Relaxed structures from a DFT study of interstitial Ni in BN (P63/mmc)

They can include metastable forms and reference structures, such as a clean host or a free molecule. Learned potentials proposed many of the starting structures, and made any amorphous part.

A periodic cell (B48N48Ni, charge +4), relaxed in HSE06:
97
Lattice="3.7508 -6.4965 6.5286 -7.5016 0 6.5286 -5.001 -8.662 0" pbc="T T T"
Ni 0.001 -0.01 0.008
N -3.771 -7.955 1.604
B -2.484 -7.21 1.588
N -2.504 -5.782 1.612
B -1.249 -5.058 1.618
N -1.25 -3.613 1.638
B 0.001 -2.916 1.635
N -6.246 -7.948 1.678
N -5.002 -5.768 1.724
B -3.747 -5.048 1.669
N -3.752 -3.613 1.672
B -2.506 -2.898 1.685
N -2.51 -1.453 1.74
N 0.001 -1.438 1.667
B -3.717 -9.41 1.761
B -5.007 -7.182 1.767
B -1.284 -0.745 1.788
N 1.239 -5.045 4.833
B -3.761 -12.26 4.879
N -5.005 -11.546 4.893
N -2.504 -11.548 4.916
B -7.505 -10.109 4.895
B -5.003 -10.105 4.903
B -2.503 -10.101 4.927
N -8.754 -9.382 4.889
N -6.254 -9.383 4.878
N -3.753 -9.384 4.898
N -1.251 -9.382 4.949
B -8.742 -7.939 4.854
B -6.253 -7.938 4.891
B -3.75 -7.941 4.915
B -1.254 -7.941 4.944
N -7.5 -7.218 4.869
N -5 -7.22 4.886
N -2.501 -7.218 4.922
B -7.503 -5.776 4.871
B -5.001 -5.775 4.896
B -2.508 -5.775 4.916
B -0.012 -5.773 4.896
N -6.251 -5.056 4.876
N -3.754 -5.053 4.907
N -1.256 -5.052 4.905
B -6.25 -3.62 4.861
B -3.75 -3.614 4.904
B -1.255 -3.607 4.901
N -5.004 -2.887 4.895
N -2.504 -2.887 4.903
B -4.979 -1.455 4.898
N 0.002 -7.215 4.952
N -8.754 -7.943 8.134
B -7.496 -7.218 8.138
N -7.502 -5.777 8.134
B -6.253 -5.057 8.148
B -3.772 -13.704 8.177
N -6.247 -12.275 8.16
N -3.75 -12.274 8.174
B -7.497 -11.55 8.167
B -5 -11.55 8.163
B -2.506 -11.543 8.21
N -9.991 -10.116 8.245
N -7.498 -10.108 8.167
N -4.999 -10.107 8.163
N -2.502 -10.106 8.194
B -8.74 -9.389 8.184
B -6.248 -9.386 8.157
B -3.749 -9.384 8.173
B -1.249 -9.388 8.202
N -6.25 -7.943 8.153
N -3.752 -7.94 8.179
N -1.253 -7.943 8.203
B -5.001 -7.22 8.153
B -2.502 -7.221 8.172
B -0.008 -7.223 8.219
N -4.999 -5.776 8.166
N -2.499 -5.778 8.175
N 0.001 -5.779 8.181
B -3.747 -5.057 8.159
B -1.251 -5.055 8.166
N -6.25 -3.611 8.161
N -3.745 -3.614 8.176
B -4.994 -2.899 8.196
B -7.471 -14.416 11.293
N -6.245 -13.709 11.337
B -3.746 -7.98 11.312
B -5.035 -5.746 11.32
N -8.752 -13.72 11.412
B -6.249 -12.262 11.393
B -8.751 -12.243 11.444
N -7.502 -11.547 11.441
N -5.002 -11.547 11.406
B -5.005 -10.112 11.411
N -3.751 -9.392 11.351
N -2.51 -7.212 11.406
B -7.506 -10.102 11.466
N -6.249 -9.379 11.476
B -6.275 -7.95 11.501
N -4.982 -7.204 11.484

A periodic cell (B48N48Ni, charge +4, net moment 2 μB), relaxed in HSE06:
97
Lattice="3.7508 -6.4965 6.5286 -7.5016 0 6.5286 -5.001 -8.662 0" pbc="T T T"
B -2.48 -7.205 1.627
N -2.5 -5.774 1.627
B -1.246 -5.052 1.609
N -1.249 -3.608 1.621
B 0 -2.909 1.616
N 0 -1.432 1.648
N -6.243 -7.945 1.658
N -3.76 -7.944 1.659
N -5.003 -5.764 1.731
B -3.747 -5.045 1.675
N -3.752 -3.609 1.668
B -2.504 -2.895 1.674
N -2.509 -1.449 1.732
B -3.719 -9.401 1.772
B -5.002 -7.18 1.778
B -1.283 -0.739 1.775
B -8.744 -7.938 4.844
N 1.24 -5.046 4.803
B -6.247 -3.616 4.847
B -3.755 -12.263 4.866
N -5.004 -11.547 4.884
N -2.502 -11.549 4.911
B -7.502 -10.108 4.89
B -5.003 -10.105 4.903
B -2.501 -10.103 4.924
N -8.752 -9.382 4.88
N -6.252 -9.382 4.883
N -3.753 -9.382 4.906
N -1.253 -9.382 4.933
B -6.252 -7.936 4.89
B -3.753 -7.938 4.914
B -1.256 -7.943 4.919
N -7.499 -7.217 4.861
N -5.001 -7.217 4.89
N -2.503 -7.217 4.911
N -0.002 -7.218 4.9
B -7.503 -5.772 4.858
B -5.003 -5.772 4.889
B -2.504 -5.774 4.9
B -0.011 -5.775 4.859
N -6.25 -5.053 4.867
N -3.751 -5.052 4.896
N -1.253 -5.052 4.884
B -3.75 -3.609 4.893
B -1.252 -3.609 4.886
N -5.001 -2.885 4.885
N -2.501 -2.887 4.894
B -4.982 -1.454 4.887
Ni 3.75 -6.495 6.526
N -6.25 -7.939 8.143
B -7.497 -7.214 8.135
B -5 -7.218 8.141
N -7.5 -5.774 8.121
N -4.999 -5.774 8.149
B -6.252 -5.054 8.13
N -6.25 -3.608 8.142
B -3.77 -13.703 8.166
N -6.252 -12.27 8.16
N -3.753 -12.271 8.168
B -7.501 -11.547 8.168
B -5.003 -11.547 8.161
B -2.506 -11.542 8.207
N -9.992 -10.11 8.25
N -7.5 -10.104 8.169
N -5.001 -10.104 8.158
N -2.502 -10.104 8.187
B -8.742 -9.382 8.194
B -6.249 -9.383 8.154
B -3.749 -9.384 8.166
B -1.251 -9.384 8.196
N -8.751 -7.938 8.153
N -3.752 -7.939 8.165
N -1.253 -7.94 8.194
B -2.5 -7.22 8.165
B -0.008 -7.218 8.21
N -2.501 -5.775 8.171
N -0.001 -5.774 8.174
B -3.75 -5.051 8.151
B -1.251 -5.049 8.164
N -3.749 -3.61 8.17
B -4.998 -2.893 8.188
B -7.47 -14.417 11.278
N -6.243 -13.708 11.322
N -3.749 -9.392 11.322
B -3.752 -7.976 11.275
B -5.034 -5.755 11.281
N -8.753 -13.724 11.405
B -6.249 -12.263 11.38
B -8.752 -12.247 11.438
N -7.503 -11.548 11.432
N -5.002 -11.547 11.386
B -7.508 -10.104 11.445
B -5.005 -10.111 11.378
N -6.253 -9.383 11.427
B -6.272 -7.952 11.426
N -4.993 -7.212 11.393
N -2.51 -7.212 11.395

A periodic cell (B48N48Ni, charge +2, net moment 2 μB), relaxed in DD-RSH-CAM:
97
Lattice="3.7508 -6.4965 6.5286 -7.5016 0 6.5286 -5.001 -8.662 0" pbc="T T T"
B -2.476 -7.206 1.65
N -2.499 -5.776 1.649
B -1.244 -5.055 1.633
N -1.248 -3.608 1.647
B 0.002 -2.912 1.646
N -6.242 -7.945 1.665
N -3.759 -7.946 1.669
N -5.001 -5.765 1.738
B -3.743 -5.045 1.688
N -3.75 -3.609 1.67
B -2.503 -2.897 1.687
N -2.508 -1.447 1.738
N 0 -1.432 1.667
B -3.714 -9.404 1.795
B -5 -7.177 1.797
B -1.285 -0.741 1.796
B -8.741 -7.941 4.847
N 1.24 -5.046 4.792
B -6.245 -3.618 4.847
B -3.757 -12.259 4.855
N -5.002 -11.546 4.885
N -2.501 -11.548 4.888
B -7.498 -10.11 4.9
B -5.001 -10.104 4.905
B -2.501 -10.099 4.905
N -8.753 -9.383 4.886
N -6.251 -9.383 4.89
N -3.751 -9.382 4.894
N -1.252 -9.382 4.911
B -6.25 -7.94 4.898
B -3.752 -7.938 4.909
B -1.258 -7.94 4.905
N -7.501 -7.218 4.872
N -5.002 -7.216 4.891
N -2.503 -7.219 4.905
N -0.001 -7.217 4.884
B -7.501 -5.774 4.865
B -5 -5.772 4.897
B -2.503 -5.775 4.904
B -0.015 -5.775 4.852
N -6.252 -5.052 4.877
N -3.75 -5.052 4.906
N -1.253 -5.052 4.888
B -3.746 -3.613 4.903
B -1.252 -3.609 4.895
N -5.001 -2.886 4.887
N -2.5 -2.887 4.906
B -4.979 -1.457 4.881
Ni 3.75 -6.495 6.527
N -6.253 -12.269 8.147
N -5.001 -10.104 8.148
B -6.25 -9.382 8.149
N -6.251 -7.939 8.149
B -7.495 -7.216 8.149
B -5.002 -7.218 8.145
N -7.502 -5.774 8.143
B -6.251 -5.058 8.149
B -3.751 -5.053 8.149
B -3.774 -13.7 8.173
N -3.752 -12.271 8.167
B -7.501 -11.547 8.159
B -5.007 -11.543 8.151
B -2.508 -11.539 8.207
N -7.501 -10.104 8.165
N -2.501 -10.104 8.178
B -8.738 -9.382 8.201
B -3.753 -9.383 8.157
B -1.252 -9.382 8.189
N -8.751 -7.939 8.169
N -3.752 -7.939 8.164
N -1.252 -7.938 8.182
B -2.503 -7.218 8.156
B -0.012 -7.215 8.206
N -5.001 -5.774 8.16
N -2.501 -5.774 8.164
N 0 -5.772 8.168
B -1.255 -5.046 8.153
N -6.252 -3.609 8.165
N -3.751 -3.61 8.168
B -4.996 -2.898 8.199
N -9.993 -10.11 8.261
B -7.468 -14.416 11.258
N -6.245 -13.709 11.316
N -3.752 -9.391 11.315
B -3.753 -7.979 11.256
B -5.039 -5.752 11.258
N -8.753 -13.725 11.387
B -6.25 -12.26 11.367
B -8.754 -12.244 11.408
N -7.504 -11.548 11.407
N -5.003 -11.547 11.384
B -7.509 -10.101 11.421
B -5.009 -10.111 11.366
N -6.254 -9.381 11.405
B -6.277 -7.951 11.404
N -4.994 -7.211 11.385
N -2.511 -7.212 11.388
